delafossite copper gallium oxide (11$\bar{2}$0) in R$\bar{3}$m, 5.9 Å film
functional: optB88-vdW
ionization potential: 5.03 eV

orthorhombic tridymite (silicon dioxide) in C222$_1$, (110)-oriented surface, 4.4 Å film
functional: PBEsol+D3(BJ)
EA: 2.76 eV
measured: SiO2 (phase not stated): electron affinity 0.9 eV

MnCdPI in P3m1, (11-20) surface, 3.9 Å film
functional: GGA-PBE
mean distance to the closest neighbouring atom: 2.582 Å
distance between the top and bottom atomic planes of the slab: 3.045 Å
separation of the closest pair of atoms: 2.449 Å

La2Ni2Ga3Al in Cmmm, (100) surface, 6.4 Å film
functional: GGA-PBE
density of electronic states g(E) within roughly 0.2 eV on either side of the Fermi level: 0.914 states/eV per atom

TiN, (11-20) film, about 7 Å thick, with Mo for the outermost Ti
functional: GGA-PBE
density of electronic states g(E) within roughly 0.2 eV on either side of the Fermi level: 0.665 states/eV per atom

Ti2C in I41/amd
functional: GGA-PBE
density of electronic states g(E) within roughly 0.4 eV on either side of the Fermi level: 0.526 states/eV per atom

D023-ZrGa$_3$
functional: GGA-PBE
volume per atom: 17.5 A^3/atom

ordered AlP$_{0.5}$As$_{0.25}$Sb$_{0.25}$ in Cm
functional: PET-OMAD-S+D3(BJ) (machine-learned potential)
ΔH$_f$: -0.31 eV per atom

ordered Ge$_{0.4}$Si$_{0.6}$ in C2/m, neutral V$_{\mathrm{Si}}$ center (site 2 of 3), 30-atom cell, Si-rich
functional: MACE-MPA-0 (machine-learned potential)
E$_{form}$: 1.63 eV

CoNi$_2$ (100) in C2/m, 12.0 Å film
functional: GGA-PBEsol
mean distance to the closest neighbouring atom: 2.418 Å
distance between the top and bottom atomic planes of the slab: 9.956 Å
separation of the closest pair of atoms: 2.408 Å

karrooite (MgTi2O5) in Cmcm, (001) surface, 15.0 Å film
functional: GGA-PBEsol
mean distance to the closest neighbouring atom: 1.856 Å
distance between the top and bottom atomic planes of the slab: 13.97 Å
separation of the closest pair of atoms: 1.676 Å

AlGa$_2$P$_3$ (100) in Cmc2$_1$, 17.5 Å film
functional: GGA-PBE
mean distance to the closest neighbouring atom: 2.361 Å
distance between the top and bottom atomic planes of the slab: 15.86 Å
separation of the closest pair of atoms: 2.314 Å

InScGaN$_3$ in Cm
functional: LDA
remark: doubtful: it includes the strain energy of another functional's geometry
enthalpy of mixing ΔH$_{mix}$ from the Cm end members InGa$_2$N$_3$ and InSc$_2$N$_3$: 65.14 meV/atom

O3-NaRhO$_2$, Mg$_{\mathrm{Na}}$ center, under -3% of biaxial strain in the (0001) plane, 25% Mg
functional: GGA-PBEsol
computed largest E$_g$ near the Fermi energy: 0.231 eV
computed occupied-unoccupied gap: 0.231 eV
measured: undoped NaRhO2 (R-3m): band gap 1.8 eV (298 K, UV-vis diffuse reflectance)

Cu$_4$OS (110) in P$\bar{4}$3m, 6.4 Å film
functional: PBE+U+D3(BJ)
EA: 4.19 eV

ferroelectric orthorhombic zirconium oxide, neutral H$_{\mathrm{i}}$ center, 24-atom cell, O-rich
functional: r²SCAN
remark: doubtful: it includes the strain energy of another functional's geometry
E$_{form}$: 2.64 eV

BiSbSe$_3$, nanosheet
functional: LAK
reciprocal of the direction-averaged inverse hole effective mass: 1.174 mₑ

cuprite (dicopper oxide), Pb$_{\mathrm{Cu}}$ center, 1 in 16
functional: GGA-PBE
lattice parameter along the a axis: 4.407 Å
average nearest-neighbor distance at the 2-coordinate dopant site: 2.420 Å
change in cell volume per atom: 5.835 %

Li3PSe4 in I-42m
functional: GGA-PBE
reciprocal of the direction-averaged inverse hole effective mass: 1.052 mₑ

Ga$_6$P$_3$As$_2$Sb in P3m1, Fe$_{\mathrm{Ga}}$ center (next to 3 As and 1 P), 16.7% Fe
functional: WC
remark: doubtful: the moment doesn't fit the electron count, so bands are partly filled on this k-mesh
computed occupied-unoccupied gap: 0.000 eV

ordered Hf$_{0.5}$Zr$_{0.5}$NbO$_4$ in I$\bar{4}$2m
functional: GGA-PBEsol
remark: doubtful
density of electronic states g(E) within roughly 0.4 eV on either side of the Fermi level: 0.509 states/eV per atom

Pd2GeSi in Pmc21
functional: GGA-PBE
volume per atom: 15.8 A^3/atom

InGa$_2$Sb$_3$ in I$\bar{4}$m2
functional: PET-MAD-S 1.6 (machine-learned potential)
B$_0$: 45 GPa

ordered Hf$_{0.75}$Zr$_{0.25}$O$_2$ in Pmm2, Y$_{\mathrm{Hf}}$ center (site 2 of 2), 1 in 6
functional: r²SCAN
remark: doubtful
total spin moment per cell: 0.993 Bohr magnetons

BiSb$_3$Te$_6$ in Cm, nanosheet, 2 layers
functional: MACE-MPA-0+D3(BJ) (machine-learned potential)
cleaving energy: 0.50 J m-2

ordered Sn$_{0.5}$GeSi$_{1.5}$N$_4$ in Pm
functional: GGA-PBEsol
computed electronic band gap: 2.49 eV

rhombohedral BiFeO3 in R3c, Mn substituting for Fe, 1 in 6
functional: r²SCAN
computed largest E$_g$ near the Fermi energy: 0.816 eV
computed occupied-unoccupied gap: 0.816 eV

Mo2SSe3 in P-3m1
functional: HSEsol
computed largest E$_g$ near the Fermi energy: 1.090 eV
computed occupied-unoccupied gap: 1.090 eV

Cr3Si-type triniobium aluminide
functional: r²SCAN
density of electronic states g(E) within roughly 0.4 eV on either side of the Fermi level: 1.188 states/eV per atom

HfZrO4 in P-4m2, neutral O vacancy (next to 2 Zr), 24-atom cell, from the pure elements
functional: SevenNet-0 (machine-learned potential)
E$_{form}$: 6.19 eV

MnCo$_2$Ge (110) in Fm$\bar{3}$m, 8.0 Å film
functional: GGA-PBEsol
magnetization M: 1.13 μB/atom

BN (boron nitride) in P$\bar{6}$m2, nanosheet, 4 layers
functional: r²SCAN
remark: doubtful
EA: 1.20 eV
measured: BN (cubic, F-43m): electron affinity -0.3 eV